DFT results

| Formula | Space group | Case | Functional | Remark | Result | lab value |
|---|---|---|---|---|---|---|
| CdZn2Se3 | P3m1 | - | PBEsol | - | mean atomic volume 24.3 Å^3/atom | - |
| VPtTe4 | P2/m | - | r2SCAN+D3(BJ) | - | ΔH_f -0.40 eV/atom | - |
| Sc₅MnPd₄ | P4/mmm, tetragonal | treated as non-magnetic | r2SCAN | - | near-Fermi-level density of states (DOS, window half-width ≈ 0.4 eV) 0.847 states/eV per atom | - |
| ordered CoSbSe₀.₂₅S₀.₇₅ | R3, rhombohedral | - | SevenNet-0 (machine-learned potential) | - | lowest zone-center optical phonon frequency (negative if imaginary) 68.50 cm^-1 | - |
| InGa₂Al₃As₆ | R3, rhombohedral | - | r2SCAN | - | θ_D^el 347.7 K | - |
| ZnSe | R3m, rhombohedral | biaxially strained by +1.5% in the (0001) plane, cell otherwise fixed | r2SCAN | - | calculated electronic band gap 1.76 eV | unstrained ZnSe (F-43m): band gap = 2.82 eV |
| HfTi₂Fe₃Co₃Ga₃ | Imm2, orthorhombic | - | r2SCAN | - | ΔH_f -0.33 eV/atom | - |
| ZrAs₂O₆F₂ | P3̄m1, trigonal | - | vdW-DF3-opt2 | - | calculated electronic band gap 3.36 eV | - |
| simple cubic P | - | - | rev-vdW-DF2 | - | reflectance at 589 nm 74.85 %; 589 nm refractive index 1.859; k (589 nm) 4.624; 193 nm refractive index 1.950; k (193 nm) 2.909 | P (isometric (colorless or yellow), I-43m): refractive index = 2.158 (at 486 nm) |
| LiBa₄Bi₃O₁₂ | Im3̄m, cubic | ε_[111] = +2%, uniaxial | HSE06 | - | mean atomic volume 15.4 Å^3/atom | - |
| Mg₂Ag₃PdAl₄ | P1, triclinic | ε_[100] = +0.8%, uniaxial | PBEsol | - | calculated electronic band gap 0.00 eV | - |
| Na₂Se₅ | C2/m, monoclinic | strained +2.25% in shear between [001] and [010] | evGW0@r2SCAN | - | calculated lowest direct band-gap energy E_dir 1.854 eV; median optical transition energy 3.710 eV | - |
| MoCo₃Si₄ | R3, rhombohedral | - | GFN1-xTB (tight binding) | without LO-TO splitting | maximum zone-center phonon frequency (no LO-TO splitting) 397 cm^-1 | - |
| SrInCuS2Se | Cmcm | - | PET-OMat-S (machine-learned potential) | without LO-TO splitting | maximum zone-center phonon frequency (no LO-TO splitting) 253 cm^-1 | - |
| WTiCrC₃ | P6̄m2, hexagonal | P6̄m2-ordered, unlike-pair fraction 14% | r2SCAN-L | - | near-Fermi-level density of states (DOS, window half-width ≈ 0.4 eV) 0.492 states/eV per atom; spin polarization near the Fermi level 19.20 %; maximum site-projected spin moment 0.374 μ_B | - |
| FeMgSe | P3̄m1, trigonal | - | r2SCAN+D3(BJ) | - | reflectance at 589 nm 34.71 %; 589 nm refractive index 2.251; k (589 nm) 1.795; 193 nm refractive index 1.872; k (193 nm) 1.447 | - |